Simulation summary

Q: What does SevenNet-0 (machine-learned potential) give for NbMoN2 (P-6m2) (-1% biaxial strain in the (0001) plane)?
A: The strain energy is 3.318 meV atom⁻¹ and the half-trace of the in-plane stress tensor (compression negative) is -5.132 GPa.

Q: What does LDA give for SnMoSe4 (P2_1/m, No. 11)?
A: The volume per atom is 22.1 Å3/atom.

Q: What does PET-OMAD-S (machine-learned potential) give for WMoSe6 (P4/mmm, No. 123)?
A: The K0 is 80 GPa.

Q: What does HSEsol give for MoPtS4 (P2/m, No. 10)?
A: The calculated bandgap energy is 0.00 eV.

Task: estimate the PET-OMat-S (machine-learned potential) result for B3AlP2As2 (R3m).
Answer: lowest optical phonon frequency at Γ (imaginary shown as negative) 73.02 cm⁻¹

Q: What does PBEsol give for SnGe3 (C2/m, No. 12)?
A: The lattice parameter a is 13.82 Å, the b is 4.174 Å, the lattice constant c is 7.244 Å, the mass density is 5.429 g/cm^3, the mean nearest-neighbour distance is 2.507 Å and the lattice parameter β (conventional cell) is 99.84 degrees.

In the lab, Fe (Im-3m) shows a volume of 11.84 Å³/atom (diffraction).
Task: estimate the r2SCAN+rVV10 result for bcc iron.
Answer: volume per atom 11.6 Å3/atom

Task: estimate the PET-MAD-S 1.6 (machine-learned potential) result for HfZrO4 (Pmmn) (-1% biaxial strain in the (001) plane).
Answer: volume per atom 11.0 Å3/atom

Q: What does PBEsol give for Co3NiSi4 (R3, No. 146) (under 4 GPa)?
A: The lattice parameter a is 6.182 Å, the lattice constant c is 7.607 Å, the mass density is 6.884 g/cm^3, the mean nearest-neighbour distance is 2.295 Å and the avg. NN distance at the Ni site (13 neighbors) is 2.506 Å.

Task: estimate the HSE06 result for La2ScAlO6 (I4/m, No. 87) (+1.6% (001) biaxial strain).
Answer: calculated bandgap energy 5.13 eV

In the lab, LuTaO4 (P2/c) shows a volume of 11.92 Å³/atom (diffraction).
Task: estimate the r2SCAN result for lutetium tantalate (LuTaO4) (P-4m2, No. 115).
Answer: volume per atom 11.1 Å3/atom

Q: What does PBEsol give for Al4PSb3 (Pmm2, No. 25) (-1% (001) biaxial strain)?
A: The electron effective mass is 0.21 m_e.

Task: estimate the PET-OMat-S (machine-learned potential) result for fluorite-type PtGa2 (Fm-3m).
Answer: K0 93 GPa

Task: estimate the PET-OMAD-S (machine-learned potential) result for PbHg3SeTe3 (P4/mmm, No. 123) (under 4.5 GPa).
Answer: volume per atom 25.7 Å3/atom

Q: What does r2SCAN give for Sr2OI2 (Cmmm, No. 65) (remark: doubtful)?
A: The hole eff. mass (directional harmonic avg.) is 0.569 m_e.

Q: What does PET-OMat-S (machine-learned potential) give for Ba2Si3Ge (Imm2, No. 44) (+1.5% [010] uniaxial strain)?
A: The strain energy is 0.807 meV atom⁻¹ and the σ (uniaxial, tension positive) is 0.652 GPa.

Experiment gives CuH (P63mc) a volume of 8.36 Å³/atom (diffraction).
Q: What does PBEsol give for wurtzite copper hydride?
A: The volume per atom is 7.7 Å3/atom.

Q: What does PBEsol give for InMnF3 (R3m)?
A: The electron effective mass is 0.42 m_e.

Q: What does PET-OMat-S (machine-learned potential) give for ScMnCo (Imma, No. 74) (remark: not the ground state; without LO-TO splitting)?
A: The highest phonon wavenumber at q = 0 (without LO–TO splitting) is 313 cm⁻¹.

Task: estimate the PET-OMAD-S (machine-learned potential) result for Al4NP2As (Amm2) (at 8 GPa).
Answer: volume per atom 16.7 Å3/atom

Q: What does PET-OMAD-S (machine-learned potential) give for In2BPSb2 (P3m1, No. 156)?
A: The volume per atom is 25.5 Å3/atom.

Q: What does PBEsol give for HfZrNb2O8 (Pmm2, No. 25) (remark: doubtful: the average over energy may be far from the value at the Fermi level itself, and can even change the other way)?
A: The density of states within about 0.4 eV of the Fermi energy is 0.512 states/eV per atom.

Q: What does PBE give for CrNiTe2 (P-3m1, No. 164)?
A: The volume per atom is 20.7 Å3/atom.

Task: estimate the rigid-ion Morse (force field) result for Al2O3 (R3m) (-3% biaxial strain in the (0001) plane).
Answer: lowest optical phonon frequency at Γ (imaginary shown as negative) 135.0 cm⁻¹